Calculated properties

Fe2Co [No. 227]
functional: PET-OMat-S (machine-learned potential)
remark: without LO-TO splitting
highest zone-center phonon: 439 cm-1

Rb2Na2HgAs2 [R-3m], on the lattice of K2Na2HgAs2
functional: PET-MAD-S 1.6 (machine-learned potential)
remark: without LO-TO splitting
highest zone-center phonon: 260 cm-1

tetragonal PbTiO3 [P4mm], +2% biaxial strain in the (110) plane
functional: DFT (r2SCAN)
remark: without LO-TO splitting
highest zone-center phonon: 759 cm-1
measured: unstrained PbTiO3 (tetragonal, P4mm): highest zone-centre phonon 794 cm⁻¹ (single crystal, A1(LO3) mode, Raman)

Sr2GaNbO6 [Fm-3m]
functional: DFT (r2SCAN)
remark: without LO-TO splitting
highest zone-center phonon: 851 cm-1

Pb2CdSnSe4 [R3m], +1.6% uniaxial strain along [0001]
functional: DFT (r2SCAN)
remark: without LO-TO splitting
highest zone-center phonon: 160 cm-1

WC-type NbN [P-6m2], +1.5% shear strain between [11-20] and [1-100]
functional: DFT (r2SCAN)
remark: without LO-TO splitting
highest zone-center phonon: 534 cm-1

alpha-Si3N4 [P31c]
functional: DFT (r2SCAN)
remark: without LO-TO splitting
highest zone-center phonon: 1037 cm-1
measured: highest zone-centre phonon 1034 cm⁻¹ (powder, Raman spectroscopy at room temperature)

theta-Al2O3 [C2/m], at 4.5 GPa
functional: DFT (PBEsol)
remark: without LO-TO splitting
highest zone-center phonon: 838 cm-1
measured: Al2O3 (corundum, R-3c) at ambient pressure: highest zone-centre phonon 751 cm⁻¹ (ceramic, Raman backscattering)

CaNiCu2 [No. 160]
functional: hybrid DFT (HSE06)
remark: without LO-TO splitting
highest zone-center phonon: 248 cm-1

ordered Zr0.5Ti0.5MoN [No. 6]
functional: DFT (PBEsol)
remark: without LO-TO splitting
highest zone-center phonon: 603 cm-1

K2Li2HfSe4 [C2/m]
functional: hybrid DFT (HSE06)
remark: without LO-TO splitting
highest zone-center phonon: 426 cm-1

BaPd3Ga2 [No. 191]
functional: hybrid DFT (HSE06)
remark: without LO-TO splitting
highest zone-center phonon: 216 cm-1

Ni3Sn [P63/mmc], +1.6% biaxial strain in the (10-10) plane
functional: hybrid DFT (HSE06)
remark: without LO-TO splitting
highest zone-center phonon: 256 cm-1

LaOF [No. 129]
functional: DFT (PBEsol)
remark: without LO-TO splitting
highest zone-center phonon: 492 cm-1

TiTeSe2S2 [No. 2], (100) in-plane biaxial strain of +3.6%
functional: r²SCAN+D3(BJ)
remark: without LO-TO splitting
highest zone-center phonon: 312 cm-1

YTeO [No. 64]
functional: hybrid DFT (HSE06)
remark: without LO-TO splitting
highest zone-center phonon: 476 cm-1